First-principles data

1. NaYIn2I6 [No. 146], neutral missing I atom (site 1 of 2), 30 atoms per supercell: hybrid DFT (HSE06) computed widest gap near the Fermi level 1.585 eV, computed gap between filled and empty levels 0.842 eV, net spin moment of the cell 1 μB, largest spin moment on one atom 0.137 μB
2. Ca3NSb [No. 194], substitutional Si on the Sb site, 1 of 6 replaced: hybrid DFT (HSE06) computed widest gap near the Fermi level 0.948 eV, computed gap between filled and empty levels 0.000 eV
3. BaBe2ZnB2O6F2 [No. 147], neutral B antisite on the Be site, 42 atoms per supercell: hybrid DFT (HSE06) computed widest gap near the Fermi level 6.736 eV, computed gap between filled and empty levels 0.000 eV
4. GaS [No. 166], substitutional Zr on the Ga site, 1 of 14 replaced: HSE06+D3(BJ) (remark: doubtful) computed widest gap near the Fermi level 0.859 eV [observed: GaS (3-layer polytype, R-3m): band gap 2.55 eV (film, room-temperature photoluminescence)]
5. CsCu3S2 [P-3m1], As substituting for S, 1 in 12: AM05 computed widest gap near the Fermi level 1.537 eV, computed gap between filled and empty levels 0.000 eV
6. TiMnO4 [I-4m2], V substituting for Mn, 1 in 5: DFT-PBEsol computed widest gap near the Fermi level 0.483 eV, computed gap between filled and empty levels 0.019 eV
7. Y2ScN3 [Cmc21], neutral Y vacancy, 36-atom cell: r2SCAN+D3(BJ) computed widest gap near the Fermi level 1.635 eV, computed gap between filled and empty levels 0.000 eV
8. Pb7S2Se3Te2 [P-1], I substituting for Se (site 1 of 2), 1 in 6: rev-vdW-DF2 computed widest gap near the Fermi level 0.558 eV, computed gap between filled and empty levels 0.000 eV
9. BaLaCuS2Se [Cmcm], neutral S interstitial, 36-atom cell: hybrid DFT (HSE06) computed widest gap near the Fermi level 2.362 eV, computed gap between filled and empty levels 2.362 eV
10. BeCdSSe [No. 156], neutral S interstitial, 36 atoms per supercell: DFT (r2SCAN) computed widest gap near the Fermi level 1.625 eV, computed gap between filled and empty levels 1.625 eV
11. BaSiO3 [P212121]: DFT (LDA) computed widest gap near the Fermi level 4.513 eV, computed gap between filled and empty levels 4.513 eV
12. SrAgO2 [C2/m], Pt substituting for Ag (10-fold site), 1 in 6: SCAN computed widest gap near the Fermi level 0.722 eV, computed gap between filled and empty levels 0.146 eV
13. ordered Cd0.5Hg0.5Se0.5Te0.5 [No. 3], substitutional Zn on the Hg site (next to 2 Se and 2 Te), 1 of 6 replaced: revPBE0 computed widest gap near the Fermi level 1.513 eV, computed gap between filled and empty levels 1.513 eV
14. ordered Hf0.75Ti0.25Se2 [No. 166], neutral interstitial O atom, 24 atoms per supercell: HSE06+D3(BJ) computed widest gap near the Fermi level 0.782 eV, computed gap between filled and empty levels 0.782 eV
15. AgTl3Te2 [No. 14], neutral Tl antisite on the Ag site, 24 atoms per supercell: MGGAC computed widest gap near the Fermi level 0.685 eV, computed gap between filled and empty levels 0.685 eV
16. LaAgSeTe [No. 14], neutral Se antisite on the Te site, 32 atoms per supercell: hybrid DFT (HSE06) computed widest gap near the Fermi level 1.296 eV, computed gap between filled and empty levels 1.296 eV